[GGA-PBE] rhombohedral cesium oxide (#166), neutral oxygen vacancy, periodic cell with 36 atoms: mean radial displacement of the defect's first coordination shell (positive outward) = 0.265 Å, largest host-atom relaxation distance = 0.304 Å
[GGA-PBEsol] trigonal ZrTi2N3 (#164): mean atomic volume = 10.1 Å^3/atom
[LDA] InGa3O6 (R3), Si substituting for Ga (site 3 of 3), 1 in 12 (remark: doubtful: it includes the strain energy of another functional's geometry): substitutional energy = -0.57 eV
[vdW-DF-C09] HfZr2N3 (P-3m1), (10-10) surface, 5.5 Å film: vacuum work function = 3.38 eV
[GGA-PBEsol] YAlO3 (R-3c), (11-20) surface, 10.5 Å film: CBM depth below vacuum = 2.48 eV
[LAK] monoclinic aluminum tantalate(110) surface (#12), film thickness 10.9 Å: CBM depth below vacuum = 3.02 eV
[PET-MAD-S 1.6 (machine-learned potential)] monoclinic AlInB4N6 (#8): mean atomic volume = 9.7 Å^3/atom
[GGA-PBEsol] cubic Si3C5 (#215): G_H = 218.9 GPa, Young's modulus E in the Hill approximation = 508.2 GPa, VRH Poisson's ratio = 0.161, empirical-model Hv = 33.06 GPa, v_L (polycrystal) = 12.85 km s⁻¹, aggregate shear-wave velocity V_S = 8.171 km s⁻¹
[LDA (VWN)] orthorhombic LaAu (#63), yttrium on the lanthanum site, -0.5% equibiaxial strain parallel to (001), Y doping level 25%: electronic density of states near the Fermi level (within about 0.4 eV) = 0.818 states/eV per atom
[r²SCAN] YIrC2 (Amm2) (remark: doubtful: it includes the strain energy of another functional's geometry): enthalpy of formation = -0.45 eV atom⁻¹
[r2SCAN+rVV10] tetragonal La2CuAl7 (#99), silver on the copper site, sublattice concentration 1/4: electronic density of states near the Fermi level (within about 0.4 eV) = 0.345 states/eV per atom
[LDA] lanthanum trialuminide, thin (0001)-oriented layer, ≈9 Å thick, Al → Au substitution at the outermost Al sites: vacuum work function = 3.85 eV
[GGA-PBE] wolframite-type nickel tungstate(001) surface, film thickness 5.0 Å: computed VBM–CBM gap = 0.16 eV; vs measured: NiWO4 (P2/c): optical gap = 3.0 eV (from a Tauc plot that assumes an indirect gap, at room temperature, by optical absorption, on a platelet of compacted powder)
[rev-vdW-DF2] tetragonal Bi2OS2 (#129), free-standing 2D crystal, layer number N = 1: ionization potential (IP) = 5.28 eV
[r2SCAN+D3(BJ)] AuAg2 (Cm): electronic density of states near the Fermi level (within about 0.4 eV) = 0.245 states/eV per atom
[r²SCAN] rhombohedral SnGeSSe(11-20) surface (#160), film thickness 6.0 Å: ionization potential (IP) = 5.08 eV
[PET-OMat-S (machine-learned potential)] orthorhombic CoPdGe2(100) surface (#31), film thickness 8.5 Å: specific surface energy = 1.26 J/m^2
[HSE06@PBE] CuPt-ordered GaAlAs2 (#160): computed lowest direct bandgap = 1.324 eV
[MACE-MPA-0 (machine-learned potential)] orthorhombic NiRhCuAl (#25): mean atomic volume = 12.7 Å^3/atom
[AM05] tetragonal BaPbTi2O6 (#107), fluorine on the oxygen site (next to 1 Ti), sublattice concentration 1/18 (remark: doubtful): total magnetic moment per cell = 0.002 μ_B, highest spin magnetic moment among all atomic sites = 0.001 μ_B
[PET-OMat-S (machine-learned potential)] CoNiCu (I4mm), neutral Ni vacancy, 27-atom cell, from the pure elements: defect formation enthalpy ΔH_f = 1.60 eV
[GGA-PBEsol] orthorhombic Ni2InBi(100) surface (#31), film thickness 6.0 Å: mean distance to the closest neighbouring atom = 2.546 Å, separation of the film's two opposite outermost atomic planes = 4.528 Å, smallest interatomic separation = 2.457 Å
[GGA-PBEsol] cubic cesium lead fluoride (#221): G_H = 19.06 GPa, Young's modulus E in the Hill approximation = 50.57 GPa, C11 = 103.2 GPa, C12 = 21.22 GPa, C44 = 10.77 GPa, VRH Poisson's ratio = 0.326
[HSE] monoclinic Bi2Sb2Se3Te3 (#12), free-standing 2D crystal, layer number N = 1: computed lowest direct bandgap = 1.349 eV
[rev-vdW-DF2] tetragonal CuCrTe2 (#115), free-standing 2D crystal, layer number N = 1: mean distance to the closest neighbouring atom = 2.635 Å, out-of-plane distance between the outermost atoms = 3.492 Å, unit-cell parameter a = 3.948 Å
[LDA] hexagonal Zr3C2N(10-10) surface (#182), film thickness 14.6 Å: vacuum work function = 3.51 eV
[GGA-PBE] tetragonal hafnium oxide(100) surface (#137), film thickness 7.2 Å: specific surface energy = 0.91 J/m^2
[GGA-PBEsol] hexagonal ThRhGa(10-10) surface (#189), film thickness 6.1 Å: vacuum work function = 2.92 eV
[r²SCAN] trigonal ScGe2SbS5 (#156): computed VBM–CBM gap = 0.85 eV
[PET-OMat-S (machine-learned potential)] 2H-lanthanum dibromide (#194) (remark: doubtful: it includes the strain energy of another functional's geometry): enthalpy of formation = -1.93 eV atom⁻¹
[r²SCAN] alpha-LiBi(110) surface, film thickness 9.4 Å: vacuum work function = 3.72 eV
[GGA-PBE] monoclinic AlInGa2Cu2O8 (#6): avg. distance from In to its 6 NNs = 2.242 Å, avg. distance from Al to its 6 NNs = 2.016 Å